According to rev-vdW-DF2, FeOCl-type zirconium nitride chloride has a volume per atom of 19.7 Å³ per atom. In experiments on ZrNCl (R-3m), the volume is 17.29 Å³/atom (diffraction).
According to PET-OMat-S+D3(BJ) (machine-learned potential), Sn$_{5}$C$_{3}$ in I$\bar{4}$2m, #121 (remark: without LO-TO splitting) has a highest Γ-point phonon frequency of 529 cm-1.
At the SG4 level, Ge3Si2C in P3m1 shows a Debye temperature Θ$_{D}$ from the average sound velocity of 448.9 K.
At the PBEsol level, Rh$_{3}$Zn$_{2}$Sb in P$\bar{3}$m1, #164 shows a heat of formation of -0.44 eV/atom.
According to PBEsol, Cd3Zn3S2Se4 in P3m1 (remark: doubtful) has an ε$_{s}$ of 10.4.
At the PBEsol level, Ti$_{4}$Pt$_{4}$PbSi$_{3}$ in I$\bar{4}$2m, #121 shows a heat of formation of -0.85 eV/atom.
According to PBEsol, NbIr$_{7}$ in Fm$\bar{3}$m, #225 has an electronic density of states near the Fermi level (within about 0.2 eV) of 0.792 states/eV per atom, a VRH shear modulus G of 223.6 GPa, a modulus of elasticity (Hill average) of 556.6 GPa, a C11 of 596.8 GPa, a C12 of 247.0 GPa and a C44 of 263.5 GPa.
At the r²SCAN+rVV10 level, SnCd$_{3}$Se$_{2}$Te$_{2}$ in R3m, #160 shows a crystallographic density D$_{x}$ of 6.947 g/cm³, an avg. NN distance r$_{NN}$ of 2.929 Å, an a-axis lattice constant of 4.197 Å, a c of 40.86 Å and a first-shell ⟨d⟩ at the Cd site of 2.934 Å.
According to TM, NbMoCN in R3m, #160 has an electronic density of states near the Fermi level (within about 0.2 eV) of 0.384 states/eV per atom and a mean magnitude of the group velocity on the Fermi surface of 5.210 10⁵ m/s.
According to PET-MAD-S 1.6 (machine-learned potential), GaAl$_{4}$P$_{5}$ in I$\bar{4}$, #82 has a VRH shear modulus G of 48.03 GPa, a modulus of elasticity (Hill average) of 120.0 GPa, a C11 of 133.7 GPa, a C12 of 47.76 GPa, a C13 of 58.26 GPa and a C33 of 122.6 GPa.
At the PBEsol level, TiNbMoCu in F$\bar{4}$3m, #216 (biaxially strained by +1% in the (001) plane) (remark: without LO-TO splitting) shows a highest Γ-point phonon frequency of 238 cm-1.
At the r²SCAN level, MgLaSn in I4/mmm, #139 (remark: doubtful: the average over energy may be far from the value at the Fermi level itself, and can even change the other way) shows an electronic density of states near the Fermi level (within about 0.2 eV) of 0.478 states/eV per atom.
According to PBEsol, BaTa$_{2}$O$_{6}$ (barium metatantalate) in C2/m, #12 has a B$_{0}$ of 93 GPa.
According to PBEsol, Mg$_{3}$ZnCd in Imm2, #44 (under 1.5 GPa pressure) has an electronic density of states near the Fermi level (within about 0.2 eV) of 0.299 states/eV per atom.
According to BEEF-vdW, B19 TiPd in Pmma, #51 (biaxially strained by -1.2% in the (100) plane) has a lowest zone-centre optic mode frequency (negative when imaginary) of 65.27 cm-1.
According to HSE06, La2SSeH2 in P-3m1 (on the lattice of Y2SSeH2) has a calculated band-gap energy of 2.94 eV.